crystal & symmetry & system & method & result & measured \\
\hline
MgNb2MoH4 & P4/mmm & - & PBEsol with the coupling to phonons & Sommerfeld coefficient γ 9.47 mJ/(mol K²) & - \\
HfIrSi & No. 189 & - & PBEsol & density 14.29 g/cm³; states at Fermi level 0.48 per eV per atom & - \\
L10 TiAl & - & - & r2SCAN & phonon-limited resistivity at 300 K 16.9 μΩ cm & TiAl (phase not stated): resistivity 48.5 μΩ cm (fused sample) \\
Li2Zr(CN2)3 & No. 167 & - & r²SCAN+rVV10 & frequency of ¹⁴N's highest NQR line 0.595 MHz & - \\
TlTi2SbS4 & No. 166 & - & r2SCAN & formation energy -1.10 eV/atom & - \\
Ba2H3I & No. 164 & - & HSE06 & computed least direct gap 3.56 eV & - \\
Ti2Ta & P6/mmm & - & PBEsol, Reuss's bound at 300 K & Reuss bulk modulus at 300 K by PBEsol 144 GPa & - \\
antiperovskite Mg3SbN & - & gap: HSE06, wavelength: 589, thickness: 500 & PBE with spin-orbit coupling, by independent particles and with the shift to HSE06's gap, at long wavelengths & long-wave refractive index by independent particles with spin-orbit coupling 3.39; long-wave birefringence by independent particles with spin-orbit coupling 0.000 & - \\
Hf3Hg2B4 & No. 164 & wavelength: 1064, thickness: 10 & r²SCAN, from the optical spectrum & plasma energy of the free electrons 3.74 eV & - \\
Li4TiGeO6 & No. 8 & - & r2SCAN & net magnetic moment 0.00 μB/atom & - \\
Li2HgCl4 & No. 121 & - & r²SCAN+rVV10 & bulk modulus 17 GPa & - \\
BaAu & No. 63 & - & phonons alone in PBEsol, at 300 K & mean free path of electrons at 300 K 7.6 nm & - \\
TlHS & Pmc21 & - & vdW-DF-cx & volume 20.0 Å³/atom & - \\
Mo8P5 & No. 6 & - & r2SCAN & spin polarisation of the current, negative for the minority spin 0.0 %; lowest plasma frequency of any direction 1.69 eV; highest plasma frequency of any direction 4.41 eV; resistivity times mean free path 18.9 10⁻¹⁶ Ω m²; resistivity times mean free path, along the best axis 9.0 10⁻¹⁶ Ω m²; resistivity times mean free path, along the worst axis 47.4 10⁻¹⁶ Ω m² & - \\
KNaTe & No. 62 & - & Pollmann-Büttner model on r²SCAN+rVV10, with the ions' screening & binding energy of the direct exciton with the ions' screening 0.0877 eV; radius of the direct exciton with the ions' screening 12.7 Å & - \\
CsCl-type ZrOs & - & - & r2SCAN & volume 17.5 Å³/atom & volume 17.37 Å³/atom (diffraction) \\